Calculated properties

Crystal & Symmetry & System & Method & Result & lab value \\
\hline
LaRu2 & Fd-3m & on the lattice of LaAl2 & GGA-PBEsol & density of states within about 0.2 eV of the Fermi level 1.675 states/eV per atom & - \\
L12 TaCo3 & Pm-3m & +1% uniaxial strain along [001] & EAM (force field) & volume 12.4 Å³/atom & unstrained TaCo3 (Pm-3m): volume 12.36 Å³/atom (diffraction) \\
trigonal Nb2Si & #164 & - & GGA-PBEsol & resistivity from phonons at 300 K (in the basal plane) 15.34 μΩ cm; resistivity from phonons at 300 K (along c) 21.02 μΩ cm; electron-phonon coupling constant λ 0.493; electrons' mean free path at 300 K 7.151 nm & - \\
cubic ZrPtGe & #216 & -3% [110] uniaxial strain & SevenNet-l3i5 (machine-learned potential) & lowest optical phonon at the zone centre (negative if imaginary) 167.4 cm⁻¹ & - \\